Computed values

When rhombohedral ScBe₃AlC₃ (space group R3m) is calculated with r2SCAN, the density is 3.10 g/cm³, the energy above competing phases is 48 meV/atom and the cohesive energy is 5.63 eV/atom.

We ran r2SCAN on tetragonal La₂MnIrN₄ (space group P4/mmm) and found that its density is 8.71 g/cm³, its cohesive energy is 5.65 eV/atom and its states at Fermi level is 0.217 per eV per atom.

We ran r²SCAN+U on monoclinic Fe₄Ti₃O₁₂ (space group C2/m) and found that its density is 4.36 g/cm³ and its energy above competing phases is 41 meV/atom.

We ran r²SCAN+rVV10 on rhombohedral Rb₃SbTe₄ (space group R3c) and found that its density is 4.44 g/cm³, its energy above competing phases is 21 meV/atom and its cohesive energy is 2.73 eV/atom.

We ran r²SCAN+rVV10 on tetragonal Mg₂NiP₂ (space group I4̄2d) and found that its density is 3.58 g/cm³, its energy above competing phases is 307 meV/atom, its cohesive energy is 3.54 eV/atom and its states at Fermi level is 0.34 per eV per atom.

When cubic Bi₂Mn₂O₇ (space group Fd3̄m) is calculated with r²SCAN+U, the density is 8.13 g/cm³ and the energy above competing phases is 60 meV/atom.

When orthorhombic Au₂HfO₅ (space group Pmn2₁) is calculated with r2SCAN, the density is 10.70 g/cm³, the energy above competing phases is 37 meV/atom and the cohesive energy is 4.90 eV/atom.

When LaCu3O2(CO3) (space group R3m) is calculated with r²SCAN+rVV10, the density is 4.40 g/cm³, the energy above competing phases is 99 meV/atom and the cohesive energy is 5.48 eV/atom.

When orthorhombic LaVO₃ (space group Pnma) is calculated with r²SCAN+U, the density is 6.50 g/cm³.

When orthorhombic Cu₃AlO₆ (space group Pmma) is calculated with r2SCAN, the density is 5.41 g/cm³, the energy above competing phases is 70 meV/atom, the cohesive energy is 4.46 eV/atom and the states at Fermi level is 0.10 per eV per atom.

We ran r2SCAN on rhombohedral BeMo₂CN₂ (space group R3m) and found that its density is 7.13 g/cm³, its energy above competing phases is 37 meV/atom, its cohesive energy is 6.01 eV/atom and its states at Fermi level is 0.11 per eV per atom.

When orthorhombic Li₅V₃O₆F₂ (space group Pmma) is calculated with r²SCAN+U, the density is 3.79 g/cm³ and the energy above competing phases is 45 meV/atom.

We ran r²SCAN+rVV10 on triclinic MoPNSe₃ (space group P1̄) and found that its density is 5.24 g/cm³, its energy above competing phases is 75 meV/atom and its cohesive energy is 4.18 eV/atom.

When MgNb2V2O8 (space group P21212) is calculated with r²SCAN+U, the density is 5.07 g/cm³.

When orthorhombic ReCo₂Ir (space group Cmcm) is calculated with r2SCAN, the density is 16.61 g/cm³, the energy above competing phases is 152 meV/atom, the cohesive energy is 6.04 eV/atom and the states at Fermi level is 0.76 per eV per atom.

When Y2MoO5 (space group P4/m) is calculated with r2SCAN, the density is 5.58 g/cm³, the energy above competing phases is 29 meV/atom and the cohesive energy is 6.75 eV/atom.

We ran r2SCAN on orthorhombic Sc₂O₃ (space group Pmma) and found that its density is 3.81 g/cm³ and its cohesive energy is 7.05 eV/atom. Experimentally, Sc2O3 (Ia-3) has a cohesive energy of 7.03 eV per atom (with the zero-point motion left in, extrapolated to 0 K, from enthalpies of formation and atomisation). Experimentally, Sc2O3 (body-centred cubic, Ia-3) has a density of 3.864 g/cm³.

We ran r²SCAN+rVV10 on monoclinic Ag₃GaI₄ (space group Cm) and found that its density is 5.62 g/cm³, its energy above competing phases is 123 meV/atom and its cohesive energy is 2.53 eV/atom.

When SmScS3 (space group Cmcm) is calculated with r²SCAN+rVV10, the density is 4.61 g/cm³.

We ran r2SCAN on trigonal BaLa₃As₃S (space group P3m1) and found that its density is 5.51 g/cm³, its energy above competing phases is 15 meV/atom, its cohesive energy is 5.15 eV/atom and its states at Fermi level is 0.08 per eV per atom.

We ran r2SCAN on orthorhombic Li₂Pt₅Al (space group Immm) and found that its density is 14.95 g/cm³, its energy above competing phases is 39 meV/atom, its cohesive energy is 5.10 eV/atom and its states at Fermi level is 0.44 per eV per atom.

We ran r²SCAN+rVV10 on triclinic MoGe₃P₅ (space group P1̄) and found that its density is 4.77 g/cm³, its energy above competing phases is 114 meV/atom, its cohesive energy is 4.11 eV/atom and its states at Fermi level is 0.19 per eV per atom.

We ran r2SCAN on monoclinic Ta₂MoN₅ (space group C2) and found that its density is 8.74 g/cm³, its energy above competing phases is 78 meV/atom and its cohesive energy is 6.62 eV/atom.

We ran r2SCAN on perovskite NdRhO₃ and found that its density is 8.05 g/cm³ and its energy above competing phases is -67 meV/atom.